DFT results

compound  symmetry  system  functional  remark  result  experiment
BAl₆P₂As₅  Imm2  -  DFT-HSE06  -  calculated bandgap energy 1.45 eV  -
RuNiAg5Al  Pmm2  -  SevenNet-l3i5 (machine-learned potential)  -  V/N 16.1 Å³/atom  -
Ti₂MoAl₃  Cmmm  -  EAM (force field)  -  B0 63 GPa  -
InAl₆P₇  R3m  +1% uniaxial deformation along [11-20]  DFT-r2SCAN  -  calculated lowest direct bandgap 2.388 eV  -
PbTe  Cmcm  -  DFT-r2SCAN  -  V/N 35.5 Å³/atom  PbTe (Fm-3m): volume 29.18 Å³/atom (diffraction)
Ta₂WGe₂  P4/mbm  -  DFT-r2SCAN  -  DOS within ~0.2 eV of EF 0.489 states/eV per atom; Hill-averaged shear modulus GH 107.3 GPa; E_Hill 276.3 GPa; elastic stiffness constant C11 354.6 GPa; elastic stiffness constant C12 161.8 GPa; elastic stiffness constant C13 160.5 GPa  -
YLiGa  C2/m  -  SevenNet-0 (machine-learned potential)  doubtful: it relaxed to a cell whose proportions differ from the given one's by over 8%  B0 51 GPa  -
ScNi2  Fd-3m  at 5 GPa  LDA (VWN)  -  calculated bandgap energy 0.00 eV  -
MgBeMn₂Te₄  R3m  -  DFT-r2SCAN  not the ground state  Debye temperature from elastic wave velocities 196.4 K  -
B2CO  I-42d  -  DFT-HSE06  -  calculated bandgap energy 4.26 eV  -
Ge2TeS3  C2  -1% uniaxial strain along [010]  revTPSS  -  V/N 25.1 Å³/atom  -
C22H18N2O2S4  P21/c  at 2 GPa  rVV10  -  calculated bandgap energy 1.12 eV  -